DFT results

B2 FeRh | r2SCAN | volume per atom 13.4 Å³/atom; vs experiment: volume = 13.41 Å³/atom (diffraction)
Bi16SiO19(SO3)7 (P1) | HSE06 | volume per atom 14.6 Å³/atom
Y7ZnZr8N16 (No. 2) | r2SCAN | volume per atom 13.0 Å³/atom
cubic perovskite CsHgF3 | r2SCAN+rVV10 | volume per atom 18.9 Å³/atom; vs experiment: volume = 19.09 Å³/atom (diffraction)
Ta2NbB4 (No. 71) | r2SCAN | volume per atom 10.4 Å³/atom
V10Ge3Si3 (No. 42) | r2SCAN | volume per atom 13.3 Å³/atom
Sm2Au2Cd (No. 127) | r2SCAN+rVV10 | volume per atom 23.9 Å³/atom
KNi4Sb2 (R-3m) | r2SCAN | volume per atom 19.0 Å³/atom
BaGe2P2 (P42mc) | r2SCAN+rVV10 | volume per atom 24.7 Å³/atom; vs experiment: volume = 24.66 Å³/atom (diffraction)
Rb3HgI5 (No. 140) | HSEsol | volume per atom 43.5 Å³/atom
PtGeSe (No. 29) | r2SCAN+rVV10 | volume per atom 18.4 Å³/atom; vs experiment: volume = 18.24 Å³/atom (diffraction)
ScTa3O9 (No. 15) | r2SCAN | volume per atom 17.9 Å³/atom
Sc4C (No. 221), non-spin-polarized | r2SCAN | volume per atom 20.2 Å³/atom
LaAlSi (No. 109) | r2SCAN | volume per atom 22.9 Å³/atom
LaSb3S6 (No. 11) | r2SCAN | volume per atom 26.6 Å³/atom
AgHg2GaS4 (I-42m) | r2SCAN | volume per atom 23.7 Å³/atom
Zn24Ga24PO24N23 (Cm) | r2SCAN | volume per atom 11.8 Å³/atom
Ba9Y2Si6O24 (No. 148) | r2SCAN+rVV10 | volume per atom 15.5 Å³/atom
La5W2O12 (No. 12) | r2SCAN | volume per atom 15.3 Å³/atom
Rb2LaIO6 (No. 166) | r2SCAN | volume per atom 17.8 Å³/atom
Ca4AsCl5 (No. 12) | r2SCAN | volume per atom 28.1 Å³/atom
Ti4NiSb2 (I4/mcm) | r2SCAN | volume per atom 18.5 Å³/atom
Ni2AsTe2 (P63/mmc) | rev-vdW-DF2 | volume per atom 19.5 Å³/atom
CaLa2S4 (No. 122) | r2SCAN | volume per atom 23.6 Å³/atom
Y3Cu4Si4 (No. 71) | PBEsol | volume per atom 16.3 Å³/atom
chalcopyrite AgGaSe2 (No. 122) | r2SCANh | volume per atom 24.8 Å³/atom; vs experiment: volume = 24.26 Å³/atom (diffraction)
MgF2 (No. 61) | r2SCAN | volume per atom 10.3 Å³/atom; vs experiment: MgF2 (P42/mnm): volume = 10.87 Å³/atom (diffraction)
Tb3CuGeSe7 (No. 173) | HSE06 | volume per atom 23.4 Å³/atom
HfAl2Ge (No. 119) | r2SCAN | volume per atom 16.7 Å³/atom
weberite-type Ag2NiCrF7 (No. 74) | r2SCAN+U | volume per atom 13.0 Å³/atom
Li2CuAlO4 (P2/m) | r2SCAN | volume per atom 8.3 Å³/atom
CO2 (No. 64) | r2SCAN+rVV10 | volume per atom 13.5 Å³/atom; vs experiment: CO2 (Pa-3): volume = 14.82 Å³/atom (150 K, diffraction)